{"formula": "A15 Nb3Sn", "case": "Sb substitutional on Nb, 1 in every 24 substituted", "xc": "DFT (r2SCAN)", "lattice parameter along the a axis [Å]": 5.321, "avg. dopant–NN distance (14 neighbors) [Å]": 3.154, "per-atom volume change ΔV/V_0 [%]": 0.932}
{"formula": "cubic CoNiZn2", "sg": "#225", "xc": "DFT (PBEsol)", "lattice parameter along the a axis [Å]": 5.667, "ρ [g/cm3]": 9.065, "⟨d_NN⟩ [Å]": 2.454, "minimum interatomic distance [Å]": 2.454}
{"formula": "Sr2CaTaO6", "sg": "P21/c", "case": "Y substituting for Ca, 1 in 4", "xc": "DFT (r2SCAN)", "lattice parameter along the a axis [Å]": 5.806, "unit-cell parameter b [Å]": 5.940, "length of lattice vector c [Å]": 10.11, "avg. dopant–NN distance (6 neighbors) [Å]": 2.249, "per-atom volume change ΔV/V_0 [%]": -0.470}
{"formula": "tetragonal SrPdNiSb2", "sg": "#129", "xc": "DFT (r2SCAN)", "lattice parameter along the a axis [Å]": 4.553, "length of lattice vector c [Å]": 10.73, "ρ [g/cm3]": 7.411, "⟨d_NN⟩ [Å]": 2.790, "minimum interatomic distance [Å]": 2.575}
{"formula": "orthorhombic La4Pt3Cu", "sg": "#25", "xc": "DFT (r2SCAN)", "lattice parameter along the a axis [Å]": 3.999, "unit-cell parameter b [Å]": 4.536, "length of lattice vector c [Å]": 11.17}
{"formula": "monoclinic MgCu2V2O8", "sg": "#12", "case": "F substitutional on O (next to 2 Cu and 1 V), 1 in every 16 substituted", "xc": "DFT (PBEsol)", "remark": "not the ground state", "lattice parameter along the a axis [Å]": 10.03, "unit-cell parameter b [Å]": 5.666, "length of lattice vector c [Å]": 6.044, "avg. dopant–NN distance (3 neighbors) [Å]": 1.981, "per-atom volume change ΔV/V_0 [%]": 0.126}
{"formula": "monoclinic BaHBr2", "sg": "#10", "xc": "hybrid DFT (HSE06)", "lattice parameter along the a axis [Å]": 5.466, "unit-cell parameter b [Å]": 5.510, "length of lattice vector c [Å]": 7.780}
{"formula": "SnGe7Se7Te", "sg": "Pm", "xc": "rVV10", "lattice parameter along the a axis [Å]": 9.008, "unit-cell parameter b [Å]": 4.037, "length of lattice vector c [Å]": 11.56}
{"formula": "orthorhombic VNbO4", "sg": "#51", "xc": "DFT (r2SCAN)", "lattice parameter along the a axis [Å]": 3.933, "unit-cell parameter b [Å]": 6.213, "length of lattice vector c [Å]": 8.786}
{"formula": "orthorhombic Cu2GeS3", "sg": "#44", "case": "Na substitutional on Cu, x_Na = 10%", "xc": "DFT (r2SCAN)", "lattice parameter along the a axis [Å]": 3.769, "unit-cell parameter b [Å]": 11.21, "length of lattice vector c [Å]": 5.348, "avg. dopant–NN distance (4 neighbors) [Å]": 2.583, "per-atom volume change ΔV/V_0 [%]": 2.901}
{"formula": "cubic Hf3ZrO", "sg": "#221", "case": "S substitutional on O, 1 in every 8 substituted", "xc": "DFT (r2SCAN)", "lattice parameter along the a axis [Å]": 4.547, "avg. dopant–NN distance (6 neighbors) [Å]": 2.418, "per-atom volume change ΔV/V_0 [%]": 2.579}
{"formula": "tetragonal Sc2TiGa9", "sg": "#123", "case": "Al substitutional on Ga (site 4 of 4), 1 in every 18 substituted", "xc": "DFT (r2SCAN)", "lattice parameter along the a axis [Å]": 4.028, "length of lattice vector c [Å]": 12.10, "avg. dopant–NN distance (12 neighbors) [Å]": 2.840, "per-atom volume change ΔV/V_0 [%]": -0.118}
{"formula": "MnCo2Ga3", "sg": "P4/mmm", "xc": "DFT (r2SCAN)", "lattice parameter along the a axis [Å]": 2.788, "length of lattice vector c [Å]": 9.519}
{"formula": "KOsOCl4", "case": "Cs substitutional on K in a sheet, 1 in every 4 substituted", "xc": "DFT (r2SCAN)", "lattice parameter along the a axis [Å]": 3.694, "unit-cell parameter b [Å]": 7.525, "z_max − z_min of the atomic positions [Å]": 3.378, "avg. dopant–NN distance (8 neighbors) [Å]": 3.345, "ΔA_atom/A_atom [%]": 3.434}
{"formula": "tetragonal LaMnRuP2", "sg": "#119", "xc": "DFT (r2SCAN)", "lattice parameter along the a axis [Å]": 3.991, "length of lattice vector c [Å]": 10.64}
{"formula": "double perovskite Ca3TeO6", "case": "Ag substitutional on Ca (6-fold site), 1 in every 12 substituted", "xc": "hybrid DFT (HSE06)", "lattice parameter along the a axis [Å]": 5.526, "unit-cell parameter b [Å]": 5.758, "length of lattice vector c [Å]": 9.804, "avg. dopant–NN distance (6 neighbors) [Å]": 2.324, "per-atom volume change ΔV/V_0 [%]": -0.223}
{"formula": "cubic CoFe", "sg": "#221", "case": "Be substitutional on Fe, 1 in every 16 substituted", "xc": "DFT (PBEsol)", "lattice parameter along the a axis [Å]": 2.787, "avg. dopant–NN distance (8 neighbors) [Å]": 2.391, "per-atom volume change ΔV/V_0 [%]": -1.155}
{"formula": "rhombohedral InGaZnO4", "sg": "#160", "case": "Re substitutional on Zn, 1 in every 4 substituted", "xc": "DFT (r2SCAN)", "lattice parameter along the a axis [Å]": 3.341, "length of lattice vector c [Å]": 26.00, "avg. dopant–NN distance (4 neighbors) [Å]": 2.017, "per-atom volume change ΔV/V_0 [%]": 2.795}
{"formula": "tetragonal YMnAu4", "sg": "#123", "xc": "DFT (r2SCAN)", "lattice parameter along the a axis [Å]": 3.579, "length of lattice vector c [Å]": 8.873, "ρ [g/cm3]": 13.62, "⟨d_NN⟩ [Å]": 2.826, "minimum interatomic distance [Å]": 2.740}
{"formula": "orthorhombic Sc2Pt3IrGe4", "sg": "#21", "case": "Sn substitutional on Ge (site 1 of 3), 1 in every 12 substituted", "xc": "DFT (r2SCAN)", "lattice parameter along the a axis [Å]": 5.644, "unit-cell parameter b [Å]": 5.653, "length of lattice vector c [Å]": 10.99, "avg. dopant–NN distance (8 neighbors) [Å]": 2.760, "per-atom volume change ΔV/V_0 [%]": 1.332}
{"formula": "tetragonal Nb4AlB", "sg": "#124", "xc": "DFT (r2SCAN)", "lattice parameter along the a axis [Å]": 6.058, "length of lattice vector c [Å]": 5.085}
{"formula": "tetragonal CuGa2Te4", "sg": "#121", "xc": "DFT (r2SCAN)", "lattice parameter along the a axis [Å]": 5.751, "length of lattice vector c [Å]": 12.46, "ρ [g/cm3]": 5.748, "⟨d_NN⟩ [Å]": 2.593, "minimum interatomic distance [Å]": 2.580}
{"formula": "orthorhombic Ti5Si2Bi", "sg": "#69", "case": "As substitutional on Si, 1 in every 8 substituted", "xc": "DFT (r2SCAN)", "lattice parameter along the a axis [Å]": 9.398, "unit-cell parameter b [Å]": 9.429, "length of lattice vector c [Å]": 12.22, "avg. dopant–NN distance (9 neighbors) [Å]": 2.611, "per-atom volume change ΔV/V_0 [%]": 0.096}
{"formula": "tetragonal Mg5NiZn4", "sg": "#123", "xc": "DFT (r2SCAN)", "lattice parameter along the a axis [Å]": 3.176, "length of lattice vector c [Å]": 16.29, "ρ [g/cm3]": 4.464, "⟨d_NN⟩ [Å]": 2.755, "minimum interatomic distance [Å]": 2.654}
{"formula": "sulvanite-type Cu3VTe4", "case": "Zn substitutional on Cu, 1 in every 12 substituted", "xc": "DFT (r2SCAN)", "lattice parameter along the a axis [Å]": 5.932, "avg. dopant–NN distance (4 neighbors) [Å]": 2.619, "per-atom volume change ΔV/V_0 [%]": 1.318}
{"formula": "orthorhombic ordered Cs0.5Na0.5C", "sg": "#57", "xc": "DFT (r2SCAN)", "lattice parameter along the a axis [Å]": 8.320, "unit-cell parameter b [Å]": 6.895, "length of lattice vector c [Å]": 6.520}
{"formula": "trigonal Ce2O2S", "sg": "#164", "expt.": "a = 4.001, c = 6.888 Å (trigonal oxysulphide, 0.072 K, neutron powder diffraction), density = 6 g/cm³ (hexagonal, 298 K)", "xc": "DFT (PBEsol)", "lattice parameter along the a axis [Å]": 3.900, "length of lattice vector c [Å]": 6.685, "ρ [g/cm3]": 6.493, "⟨d_NN⟩ [Å]": 2.452, "minimum interatomic distance [Å]": 2.334}
{"formula": "Nb3WMo2", "case": "(010) thin film, thickness ≈ 8 Å, indexed as {100} in the underlying tetragonal cell", "xc": "DFT (PBEsol)", "lattice parameter along the a axis [Å]": 6.390, "unit-cell parameter b [Å]": 10.15, "⟨d_NN⟩ [Å]": 2.602, "z_max − z_min of the atomic positions [Å]": 6.394}
{"formula": "monoclinic Ga2Se3", "expt.": "a = 6.66 Å (diffraction structure determination, on the paper's own axes)", "xc": "DFT (r2SCAN)", "lattice parameter along the a axis [Å]": 6.723, "unit-cell parameter b [Å]": 11.81, "length of lattice vector c [Å]": 6.693, "interaxial angle β in the conventional cell [°]": 108.6}
{"formula": "trigonal Sc3ZnAl3Ge2", "sg": "#157", "xc": "DFT (r2SCAN)", "lattice parameter along the a axis [Å]": 6.802, "length of lattice vector c [Å]": 3.943}
{"formula": "tetragonal FeIr9Rh2", "sg": "#123", "case": "Pt substitutional on Rh, 1 in every 8 substituted", "xc": "DFT (r2SCAN)", "lattice parameter along the a axis [Å]": 3.831, "length of lattice vector c [Å]": 11.47, "avg. dopant–NN distance (12 neighbors) [Å]": 2.730, "per-atom volume change ΔV/V_0 [%]": 0.239}
{"formula": "rhombohedral MgLa2GeO6", "sg": "#148", "case": "Nb substitutional on La, 1 in every 8 substituted", "xc": "DFT (PBEsol)", "lattice parameter along the a axis [Å]": 5.500, "length of lattice vector c [Å]": 13.30, "avg. dopant–NN distance (3 neighbors) [Å]": 2.173, "per-atom volume change ΔV/V_0 [%]": -0.064}